{"formula": "Hf1 Ni1 Si4", "sg": "P2/c, no. 13", "case": "at 3 GPa", "xc": "DFT (PBE)", "density of electronic states g(E) within roughly 0.4 eV on either side of the Fermi level [states/eV per atom]": 0.308}
{"formula": "LaLuAl2O6", "sg": "Pmma", "case": "Pmma order with 33% unlike pairs", "xc": "DFT (PBE)", "volume [Å³ per atom]": 10.7}
{"formula": "WMo2N3", "sg": "P-3m1", "xc": "PET-MAD-S 1.6 (machine-learned potential)", "θD from elastic constants [K]": 600.2}
{"formula": "spinel zinc indate", "xc": "PBE+D3", "remark": "doubtful", "volume [Å³ per atom]": 13.0}
{"formula": "CoCl2", "sg": "P-3m1", "case": "on the lattice of CoBr2", "xc": "DFT-LDA", "remark": "without LO-TO splitting", "top zone-centre optical mode [1/cm]": 253}
{"formula": "orthorhombic perovskite lanthanum chromite", "case": "spins alternating (110) planes", "experimental value": "LaCrO3 (Pnma): ordered moment = 2.8 μB (powder, for Cr, neutron diffraction)", "xc": "DFT (PBE)", "largest local magnetic moment (spin contribution) [μ_B]": 2.230, "energy relative to the FM-initialized state [meV per Cr atom]": -96.74}
{"formula": "stishovite (SiO2)", "sg": "P42/mnm", "case": "+1.2% uniaxial strain along [110]", "xc": "DFT (r2SCAN)", "energy difference ΔE with respect to the unstrained lattice [meV/atom]": 2.003, "uniaxial stress (tension positive) [GPa]": 6.748}
{"formula": "Hf2 Mo1 N4 W1", "sg": "C2/m, no. 12", "xc": "PET-OMAD-S (machine-learned potential)", "volume [Å³ per atom]": 10.7}